Simulation summary

ordered In₀.₂₅Ga₀.₅Al₀.₂₅As₀.₇₅P₀.₂₅ in Cm by r2SCAN → cell volume per atom 23 Å³ per atom
CdSrBaAs₂ in Cmc2₁ by r2SCAN → cell volume per atom 31 Å³ per atom
PtSnHf₂Se₈ in P2/m by vdW-DF → cell volume per atom 27 Å³ per atom
Y₃PSe₂ in C2/m by r2SCAN → cell volume per atom 24 Å³ per atom
SiWCN in P3m1 by r2SCAN → cell volume per atom 11 Å³ per atom
PbMg3SSe3 in Pmm2 by OFR2 → cell volume per atom 27 Å³ per atom
NiLaO₂ in P4/mmm, -1.6% equibiaxial strain in (001) by HSE06 (remark: doubtful) → cell volume per atom 13 Å³ per atom
Na₂FrAsS₄ in I4̄2m, +2.25% equibiaxial strain in (100) by PET-MAD-S 1.6 (machine-learned potential) → cell volume per atom 30 Å³ per atom
Cu₂Mg₂Ca₃P₄ in P3̄m1 by r2SCAN → cell volume per atom 20 Å³ per atom
GaReSi in P4/nmm by HISS → cell volume per atom 13 Å³ per atom
Ta₂YLuO₈ in P2 by r2SCAN → cell volume per atom 12 Å³ per atom
IrSrGe₃ in I4mm by PBEsol → cell volume per atom 20 Å³ per atom
ZrOSe in P4/nmm by LDA → cell volume per atom 14 Å³ per atom
orthorhombic NiGe in Pnma, uniaxial strain ε = +2% along [001] by HSEsol → cell volume per atom 13 Å³ per atom [measured: unstrained NiGe (Pnma): volume 13.40 Å³/atom (diffraction)]
AlSc₂N₃ in Immm, pressure: 2 GPa by r2SCAN → cell volume per atom 10 Å³ per atom
Bi₂Ni in C2/m, pressure: 1.5 GPa by PBEsol → cell volume per atom 22 Å³ per atom
Heusler SnFeCo₂ by HSE12s → cell volume per atom 14 Å³ per atom
GaLaOSe₂ in Aem2 by HSE06 → cell volume per atom 22 Å³ per atom
NaBeAs in P4/nmm by PET-OMat-S+D3(BJ) (machine-learned potential) → cell volume per atom 16 Å³ per atom [measured: NaBeAs (P63/mmc): volume 18.85 Å³/atom (diffraction)]
ordered In₀.₇₅Ga₀.₂₅As₀.₂₅P₀.₂₅Sb₀.₅ in Cm, -0.5% equibiaxial strain in (001) by r2SCAN → cell volume per atom 29 Å³ per atom
Sr2NiCuP2 in Amm2 by GAM → cell volume per atom 21 Å³ per atom
zinc-blende CdS in F-43m, +0.8% uniaxial strain along [111] by LDA → cell volume per atom 24 Å³ per atom [measured: unstrained CdS (F-43m): volume 24.81 Å³/atom (diffraction)]
RbCu3TeSe in P3m1 by r2SCAN → cell volume per atom 29 Å³ per atom
PdHf in P2₁/m by HSE06 → cell volume per atom 19 Å³ per atom
Rh₃CoSi₈ in P422 by SevenNet-l3i5 (machine-learned potential) → cell volume per atom 14 Å³ per atom
CdCs₂GeS₄ in I4̄ by MACE-MPA-0 (machine-learned potential) → cell volume per atom 32 Å³ per atom
ordered Ga₀.₅Al₀.₅Te in P6̄m2 by HSE06+D3 → cell volume per atom 31 Å³ per atom
Nb₂PbO₆ in C2/m by LDA+U → cell volume per atom 14 Å³ per atom [measured: Nb2PbO6 (R3m): volume 13.62 Å³/atom (diffraction)]
Nb₂TaTe₆H₃ in Cm by r²SCAN+D3(BJ)+SOC → cell volume per atom 20 Å³ per atom
AlB₇N₈ in P3m1, +1% equibiaxial strain in (0001) by r2SCAN → cell volume per atom 7 Å³ per atom
SnPb₂STe₂ in Imm2 by PBE0 → cell volume per atom 31 Å³ per atom
ordered In₀.₅Al₀.₂₅Ga₀.₂₅Te in Cm by r2SCAN → cell volume per atom 33 Å³ per atom